First-principles data

AK13 predicts that ZrGeO4 (P4/nbm) (-1% biaxial strain in the (001) plane) (remark: doubtful) has a hole eff. mass (directional harmonic avg.) of 2.336 m_0. PBEsol predicts that Cs6H4ClF (C2/m) has an ε(0) of 11. rSCAN predicts that CdPbP2 (P-4m2) has a calculated Eg of 0.0 eV. r2SCAN gives CrPt2Cd (P4/mmm) (+2.4% uniaxial strain parallel to [110]) an electronic density of states near the Fermi level (within about 0.4 eV) of 0.681 states/eV per atom, a largest single-site spin moment (m_max) of 3.043 Bohr magnetons, a strain-induced change in total energy of 4.451 meV per atom and a uniaxial normal stress (compression negative) of 3.411 GPa. PBEsol gives Hf4FeZn3 (P4/mmm) (AFM stacking of FM (110) layers) a magnetic moment of 0.0 μB per atom. v2-sregTM predicts that Mg2AlSi2 (Immm) has an electronic density of states near the Fermi level (within about 0.2 eV) of 0.335 states/eV per atom. HSE06 predicts that ZrNbSi2Bi2 (P4mm) (-1.2% uniaxial strain parallel to [001]) has a calculated Eg of 0.0 eV. r2SCAN+rVV10 gives Hf2MoSe3Te3 (P3m1) a cell volume per atom of 26 A^3/atom. HSE06 predicts that TiNi6Al (Pmm2) (remark: doubtful: it includes the strain energy of another functional's geometry) has a heat of formation of -0.4 eV per atom. PET-OMat-S (machine-learned potential) gives Zr3NbCN3 (Amm2) a cell volume per atom of 12 A^3/atom. r2SCAN gives Sc3Cu2Ag3 (P-62m) an electronic density of states near the Fermi level (within about 0.2 eV) of 0.575 states/eV per atom, a Voigt–Reuss–Hill shear modulus of 37.25 GPa, a Young's modulus (Voigt–Reuss–Hill average) of 98.41 GPa, an elastic stiffness coefficient c11 of 155.3 GPa, an elastic stiffness coefficient c12 of 69.58 GPa and an elastic stiffness coefficient c13 of 68.25 GPa. HSE06 predicts that FeSeO (P21/c) has a cell volume per atom of 12 A^3/atom. HSE06 gives Al5Sb3Te3 (Pmm2) (under biaxial strain of +1.5% in the (001) plane) a calculated smallest direct gap of 1.542 eV, a strain-induced change in total energy of 2.980 meV per atom and a mean in-plane stress (negative in compression) of 1.028 GPa. PBEsol+DMFT gives NiAu4 (I4/mmm) a maximum PM-phase persistent d-shell moment of 0.363 Bohr magnetons, a max. d-shell μ_inst of 1.007 Bohr magnetons and a ratio of the quasiparticle effective mass to the band mass of 1.861. HSE06+BSE gives LiNbO3-type MgTiO3 (R3c) an electron–hole binding energy of the lowest direct excitonic state of 0.920 eV, an excitation energy of the lowest-lying bright excitonic state of 4.532 eV and a 589 nm refractive index with excitonic contributions included of 2.289. When MgTiO3 (geikielite (hexagonal), R-3) is measured, the refractive index is 2.19 (mean index). r2SCAN predicts that Sc4O (Cmce) has a maximum first-shell bond length around scandium of 2.242 Å. PBEsol predicts that Zr8CoNiGa2 (P422) has a lowest q = 0 optical phonon frequency ν_opt (minus sign if imaginary) of 78.08 cm⁻¹. r2SCAN predicts that Rh2TiGe (Fm-3m) has a cell volume per atom of 14 A^3/atom. PET-OMAD-S (machine-learned potential) gives perovskite CdTiO3 (Pnma) (+1.6% uniaxial strain parallel to [001]) a strain-induced change in total energy of 2.009 meV per atom and a uniaxial normal stress (compression negative) of 3.716 GPa. r2SCAN+rVV10 predicts that Lu2Co3NiSi4 (I212121) (remark: doubtful: it includes the strain energy of another functional's geometry) has a heat of formation of -0.8 eV per atom. HSE06 gives Si4AsN3O2 (P1) (P1-ordered, unlike-pair fraction 46%) a cell volume per atom of 13 A^3/atom. r2SCAN gives Ta6Bi2P (P-62m) an electronic density of states near the Fermi level (within about 0.2 eV) of 0.532 states/eV per atom. SevenNet-0 (machine-learned potential) predicts that MgTaCo6 (P4/mmm) has a Voigt–Reuss–Hill shear modulus of 56.33 GPa, a Young's modulus (Voigt–Reuss–Hill average) of 151.1 GPa, an elastic stiffness coefficient c11 of 199.2 GPa, an elastic stiffness coefficient c12 of 141.3 GPa, an elastic stiffness coefficient c13 of 138.2 GPa and an elastic stiffness coefficient c33 of 189.2 GPa. HSE06 predicts that YS (Fm-3m) (at the lattice parameters of LaS) has an elastic stiffness coefficient c44 of 17.89 GPa, a Hill-averaged Poisson ratio of 0.244, a polycrystalline longitudinal sound velocity of 4.244 km s⁻¹, a transverse acoustic velocity vT in polycrystalline form of 2.468 km s⁻¹ and a Debye temperature ΘD from the average sound velocity of 278.4 K. Measurements on YS (Fm-3m) find a longitudinal speed of sound of 5.79 km/s (from the elastic constants, on a single crystal). Measurements on unstrained YS (Fm-3m) find a C44 of 30 GPa and a transverse speed of sound of 3.181 km/s (single crystal, isotropic average of ultrasonic single-crystal elastic constants). Measurements on unstrained YS (NaCl structure, Fm-3m) find a Debye temperature of 387 K (from elastic constants). Measurements on unstrained YS (NaCl type, Fm-3m) find a Poisson's ratio of 0.284 (polycrystal). PET-OMat-S (machine-learned potential) predicts that EuCu4Sn2 (I4/mcm) has a Voigt–Reuss–Hill shear modulus of 26.15 GPa, a Young's modulus (Voigt–Reuss–Hill average) of 70.68 GPa, an elastic stiffness coefficient c11 of 125.1 GPa, an elastic stiffness coefficient c12 of 56.43 GPa, an elastic stiffness coefficient c13 of 43.25 GPa and an elastic stiffness coefficient c33 of 182.7 GPa. r2SCAN predicts that Al5GaN5As (P1) (under biaxial strain of +2.4% in the (001) plane) (remark: doubtful) has a hole eff. mass (directional harmonic avg.) of 0.741 m_0. PBEsol gives Ge4SeSTe2 (I-4) a heat of formation of 0.1 eV per atom. rev-vdW-DF2 predicts that W2MoSe6 (P-6m2) has a cell volume per atom of 21 A^3/atom. TASK gives MnFe3Al2 (Cmmm) (at 8 GPa) a magnetic moment of 1.5 μB per atom. TASK predicts that Ta5W4Mo (P4/mmm) (+3% uniaxial strain along [110], other dimensions held) has a calculated Eg of 0.0 eV. PBEsol predicts that TiCrN (P4/nmm) has a lowest q = 0 optical phonon frequency ν_opt (minus sign if imaginary) of 191.7 cm⁻¹. mBJ predicts that ZnO (P3m1) (+2.4% uniaxial strain parallel to [11-20]) has a me* of 0.33 m_0. When unstrained ZnO (hexagonal, P63mc) is measured, the electron mass is 0.27 m_e (300 K).